Calculated properties

Task: estimate the evGW@r2SCAN result for TiZr2SrBa2O9 in P-3m1.
Answer: theoretical band gap 5.03 eV

Q: What does DFT-PBEsol give for IrBa2O4 in I4/mmm (+2% biaxial strain in the (001) plane, other dimensions held)?
A: The density of states within about 0.2 eV of the Fermi level is 0.581 states/eV per atom, the energy relative to the unstrained cell is 11.60 meV/atom and the mean in-plane stress, positive in tension is 5.983 GPa.

Task: estimate the PBE0 result for MoPt2Se5Te in Cm.
Answer: theoretical smallest direct gap 1.026 eV

Q: What does PET-MAD-S 1.6 (machine-learned potential) give for Sn2Ag5 in P-1 (+0.8% biaxial strain in the (010) plane)?
A: The volume is 19.5 Å³/atom.

Task: estimate the optPBE-vdW result for Hg2CdTe3 in F222.
Answer: density of states within about 0.2 eV of the Fermi level 0.401 states/eV per atom

Q: What does PET-OMat-S (machine-learned potential) give for In3Al3N3P2As in P1?
A: The lowest optical phonon at the zone centre (negative if imaginary) is 28.26 cm⁻¹.

Q: What does revTPSS give for HfAl2BaO6 in R-3?
A: The volume is 14.4 Å³/atom.

Q: What does DFT-r2SCAN give for cadmium aluminate in Imma?
A: The hole mass (harmonic mean over directions) is 1.139 m_e.

Task: estimate the DFT-r2SCAN result for Al2In3P3As2 in R3m (-3.6% biaxial strain in the (0001) plane).
Answer: volume 23.3 Å³/atom

Task: estimate the TM result for VWTa2S8 in Imm2 (at 0.5 GPa).
Answer: density of states within about 0.4 eV of the Fermi level 0.538 states/eV per atom

Task: estimate the PET-OMAD-S (machine-learned potential) result for In5CuNi2 in Imm2 (at 12 GPa).
Answer: volume 16.9 Å³/atom

Task: estimate the DFT-PBEsol result for PtHf in Pmma.
Answer: volume 17.7 Å³/atom
In the lab, PtHf (Pm-3m) shows a volume of 16.85 Å³/atom (diffraction).